First-principles data

## TiSnNbS6 in P-31c, no. 163
LDA results
N(E) within ~0.4 eV of EF: 0.277 states/eV per atom

## SrLa2SnO6 in R3, no. 146, -1% biaxial strain in the (0001) plane
PBEsol results
average volume per atom: 15.5 Å3/atom

## Mn3NbZn8 in P3m1, no. 156
PBEsol results
N(E) within ~0.4 eV of EF: 0.541 states/eV per atom
electron spin polarization in an energy window around EF: -45.70 %
largest atomic spin magnetic moment: 3.397 Bohr magnetons

## Y4SnWS2 in P2/m, no. 10
PBEsol results
remark: doubtful: it relaxed to a cell whose proportions differ from the given one's by over 8%
θD^el: 267.1 K

## Pd5Sn in Pmmn
HSE06 results
N(E) within ~0.4 eV of EF: 0.420 states/eV per atom

## LaY2ScP4 in Imma, no. 74, -2.25% biaxial strain in the (001) plane, other dimensions held
SOGGA11 results
E(ε) − E(0): 15.93 meV per atom
mean in-plane stress σ∥ (positive = tensile): -4.783 GPa

## LaScPd2InGa in P2/m, no. 10
PBEsol+DMFT results
theoretical band gap: 0.00 eV

## Fe3Ni2 in P4/mmm, no. 123
r²SCAN results
total magnetic moment per atom: 1.96 μ_B/atom
observed: Fe0.6Ni0.4 (alloy, Fm-3m): saturation moment per atom 1.673 μB (5 K, SQUID magnetometry)